DFT results

GGA-PBEsol gives GaLu2Te (R-3m, #166) a formation energy per atom of -0.84 eV atom⁻¹.

GGA-PBEsol predicts that MnCuF6 (R-3) (remark: not the ground state; doubtful: the cells may be in different spin or electronic states, so their differences needn't come from the stated change; without LO-TO splitting) has a top zone-centre optical mode of 589 cm⁻¹.

vdW-DF3-opt2 gives ZnHfS3 (R-3c) a computed energy gap of 0.94 eV.

GGA-PBEsol gives Ga2MgRh2Zn (P-3m1, #164) a product of resistivity and electron mean free path along the c direction of 11.38 10⁻¹⁶ Ω m².

GGA-PBEsol gives S2SeTe2Zn5 (Cm, #8) ((001) biaxial strain, ε = -1%) (remark: without LO-TO splitting) a top zone-centre optical mode of 311 cm⁻¹.

HISS gives Al6Ti2Y (P6/mmm, #191) (same cell size and shape as YSc2Al6) a N(E) within ~0.2 eV of EF of 0.384 states/eV per atom.

r²SCAN gives In4N3As (Pmm2) a formation energy per atom of -0.03 eV atom⁻¹.

AM05 gives CuPRu (F-43m, #216) (same cell size and shape as RuPdP) a N(E) within ~0.2 eV of EF of 0.534 states/eV per atom and an average electron speed at the Fermi level of 5.813 10⁵ m/s.

LDA predicts that BaPt2Ga2 (I4/mmm) has a N(E) within ~0.2 eV of EF of 0.530 states/eV per atom.

HSE06 predicts that Al2CdSe4 (I-42m, #121) has a computed direct band gap of 2.750 eV. Experimentally, Al2CdSe4 (I-4) has a band gap of 3.08 eV (13 K, optical energy gap).

PBE0 gives H4KMgRb (I4mm, #107) (external pressure of 5 GPa) a computed direct band gap of 5.609 eV.

M08-SO gives Cl2O2W (Pmc21, #26) ((100) biaxial strain, ε = -1%) a computed energy gap of 5.75 eV. When unstrained Cl2O2W (Cc) is measured, the band gap is 2.8 eV (UV-vis diffuse reflectance).

HSE06 predicts that Cr5Ti (C2/m, #12) ((010) biaxial strain, ε = -0.8%) has a N(E) within ~0.2 eV of EF of 0.445 states/eV per atom, a strain-induced change in total energy of 1.255 meV per atom and an avg. in-plane stress (+ = tension) of -2.587 GPa.

GGA-PBEsol predicts that AlInTe3 (R3c, #161) has a Voigt–Reuss–Hill shear modulus of 17.60 GPa, an aggregate Young's modulus Y (VRH) of 47.49 GPa, an elastic stiffness coefficient c11 of 83.07 GPa, an elastic stiffness coefficient c12 of 46.25 GPa, an elastic stiffness coefficient c13 of 33.56 GPa and an elastic stiffness coefficient c33 of 80.42 GPa.

MACE-MPA-0 (machine-learned potential) gives AlGa2N4Sc (I-4, #82) a cell volume per atom of 12.0 Å^3/atom.

GGA-PBEsol gives Ba2BiLi2Sb (P-6m2, #187) (remark: doubtful) a static dielectric constant κ of 27.9.

GGA-PBEsol gives I4K2Se (I4/mmm, #139) (sheared by +2.25% between the [001] and [110] axes) a lowest ω_opt(Γ) (< 0 if imaginary) of 28.72 cm⁻¹, an average ε∞ of 4.591 and a n_avg (long-wavelength limit, mean over directions) of 2.143.

GGA-PBEsol gives Br4NaTl3 (Cmmm, #65) (uniaxial [010] strain of +3%) a computed energy gap of 1.84 eV.

rVV10 predicts that Al2Mg2S3Te2 (P-3m1, #164) ((0001) biaxial strain, ε = -0.8%) has a cell volume per atom of 24.3 Å^3/atom.

MACE-MPA-0 (machine-learned potential) gives CGe4 (R3m, #160) a cell volume per atom of 18.3 Å^3/atom.

r²SCAN predicts that Ti2In2N (R-3m) has a product of resistivity and electron mean free path along the c direction of 19.47 10⁻¹⁶ Ω m².

HSE06 gives InNb6Ta (Pm-3, #200) (remark: doubtful: it includes the strain energy of another functional's geometry) a formation energy per atom of -0.08 eV atom⁻¹.

RS-DDH predicts that SScTe3Tl2Y (Pm, #6) has a computed direct band gap of 1.313 eV.

HISS gives Au2GaMn (Fm-3m, #225) (uniaxial [110] strain of -1.2%) a computed energy gap of 0.00 eV.

r²SCAN+D3(BJ)-ATM gives Br6CdSi (R-3, #148) an electron effective mass of 0.34 m₀.

vdW-DF-C09 gives CaGaInLa (F-43m, #216) a N(E) within ~0.2 eV of EF of 0.759 states/eV per atom and an average electron speed at the Fermi level of 4.809 10⁵ m/s.

GGA-PBEsol gives ScTi (P-3m1, #164) (superlattice with 2/2 periodicity) a longitudinal sound velocity vl (polycrystalline) of 5.685 km/s, an aggregate shear-wave velocity VS of 3.015 km/s and a Debye temperature derived from elastic moduli of 370.6 K.

GGA-PBEsol predicts that TiW2 (P-3m1, #164) has a (ρλ)_ab of 6.373 10⁻¹⁶ Ω m² and a product of resistivity and electron mean free path along the c direction of 7.045 10⁻¹⁶ Ω m².

GGA-PBEsol gives Sr2ZnCdO2Se2 (Cm) (on the lattice of Sr2ZnCdO2Te2) a static dielectric constant κ of 14.6.

r²SCAN gives Ag5AuZn4 (C2, #5) a N(E) within ~0.4 eV of EF of 0.251 states/eV per atom, a largest normal-mode wavenumber at the simulation cell's Brillouin-zone center of 182.3 cm⁻¹ and an energy of mixing ΔE_mix (reference states: Au3Zn2 and Ag3Zn2, both in space group Immm) of -9.529 meV per atom.

HSE06 predicts that Cd2InN (R-3m, #166) (same cell size and shape as Mg2InN) has a computed energy gap of 0.00 eV.

r²SCAN+D3(BJ) gives Al3Hf2N4Y (Cm, #8) a computed energy gap of 0.00 eV.